- HfTaMg2 (space group P4/mmm, no. 123): DFT-PBEsol elastic constant C13 67.80 GPa, elastic constant C33 113.9 GPa, elastic constant C44 74.08 GPa, unscreened plasma energy averaged over polarisation directions 4.738 eV, intraband plasma frequency ω_p (E ∥ ab) 5.185 eV, ħω_p,c 3.686 eV
- ordered HgSe0.125Te0.875 (space group P-4m2, no. 115): hybrid DFT (HSE06) theoretical band gap 0.0 eV
- CaMgSb (space group I4/mmm, no. 139): hybrid DFT (HSE06) (remark: without LO-TO splitting) highest phonon wavenumber at q = 0 (without LO–TO splitting) 245 cm^-1
- BaLuCuSe3 (space group Cmcm, no. 63): DFT (r2SCAN) hole conductivity effective mass (directional harmonic mean) 0.507 m0
- Ta3Au (space group Cmmm, no. 65): DFT-PBEsol V/N 17 Å3/atom [observed: Ta3Au (Pm-3n): volume = 17.78 Å³/atom (diffraction)]
- InAu2ZnGa (space group P3m1, no. 156): BEEF-vdW formation energy -0.1 eV per atom
- Ba2AuP (space group R3m, no. 160): DFT-PBEsol bulk modulus K 29 GPa
- RuAuF6 (space group R-3, no. 148): SOGGA (remark: not the ground state) V/N 14 Å3/atom
- thortveitite-type In2Ge2O7 (space group C2/m), +1% biaxial strain in the (001) plane: DFT-PBEsol energy difference ΔE with respect to the unstrained lattice 1.433 meV atom⁻¹, average in-plane normal stress (+ tensile, − compressive) 1.758 GPa
- ZnAl2O4 spinel (space group Fd-3m), -2.25% uniaxial strain along [110]: mBEEF V/N 9 Å3/atom [observed: unstrained ZnAl2O4 (Fd-3m): volume = 9.44 Å³/atom (diffraction)]
- alpha-elemental bismuth: DFT (r2SCAN) mean density of states in a window of roughly ±0.2 eV centred on E_F 0.070 states/eV per atom
- Cs2SrH4 (space group I4/mmm, no. 139): WC V/N 25 Å3/atom
- BaGe2Te3 (space group P-3m1, no. 164): DFT (r2SCAN) (remark: doubtful) hole conductivity effective mass (directional harmonic mean) 0.313 m0
- Mg2BiS (space group R-3m, no. 166): hybrid DFT (HSE06) formation energy -0.8 eV per atom
- InSbS4 (space group C2/m, no. 12): hybrid DFT (HSE06) theoretical band gap 1.3 eV
- Na2AcYS4 (space group P2/m), at 1.5 GPa: PET-MAD-S 1.6 (machine-learned potential) lowest optical-branch frequency at the BZ center (negative for an imaginary mode) 58.56 cm^-1